First-principles data

In the lab, unstrained TaV2 (Fd-3m) shows a volume of 15.29 Å³/atom (diffraction). With r2SCAN+D3(BJ)+SOC, we obtain for C15 TaV2 [Fd-3m] (+2% uniaxial strain along [001]) a cell volume per atom of 14.7 Å³ per atom.
In the lab, unstrained Al2O3 (C2/m) shows a volume of 9.37 Å³/atom (diffraction). With GGA-PBE, we obtain for theta-Al2O3 [C2/m] (+4.5% uniaxial strain along [010]) a cell volume per atom of 9.9 Å³ per atom.
Calculations on CsBiSeTe [Pmm2] with PET-MAD-S 1.6 (machine-learned potential) yield a cell volume per atom of 50.6 Å³ per atom.
With EAM (force field), we obtain for Ti2CuAl [P4/mmm] (biaxial ε∥ = -1%, (001) plane) a cell volume per atom of 16.0 Å³ per atom.
With GGA-PBEsol, we obtain for ThPd2Si2 [I4/mmm] (+0.8% biaxial strain in the (001) plane) a cell volume per atom of 17.6 Å³ per atom.
With PET-OMat-S (machine-learned potential), we obtain for NiCuAl2 [R3m] a cell volume per atom of 13.4 Å³ per atom.
With CHGNet 0.3.0 (machine-learned potential), we obtain for PdNi [R-3m] (biaxial ε∥ = -1.5%, (0001) plane) a cell volume per atom of 13.2 Å³ per atom.
Calculations on Al2B3N5 [Cm] (biaxial ε∥ = -3%, (001) plane) with PET-OMat-S (machine-learned potential) yield a cell volume per atom of 8.4 Å³ per atom.
In experiments on unstrained Al (Fm-3m), the volume is 16.60 Å³/atom (diffraction). Calculations on dhcp Al (biaxial ε∥ = +2%, (0001) plane) with EAM (force field) yield a cell volume per atom of 16.7 Å³ per atom.
With GGA-PBEsol, we obtain for SrMgSe2 [R-3m] (biaxial ε∥ = -2.25%, (0001) plane) a cell volume per atom of 24.1 Å³ per atom.
With PET-OMat-S (machine-learned potential), we obtain for MgZn2SSe2 [P3m1] a cell volume per atom of 23.5 Å³ per atom.
With PET-OMAD-S (machine-learned potential), we obtain for V2CSi [R-3m] a cell volume per atom of 11.2 Å³ per atom.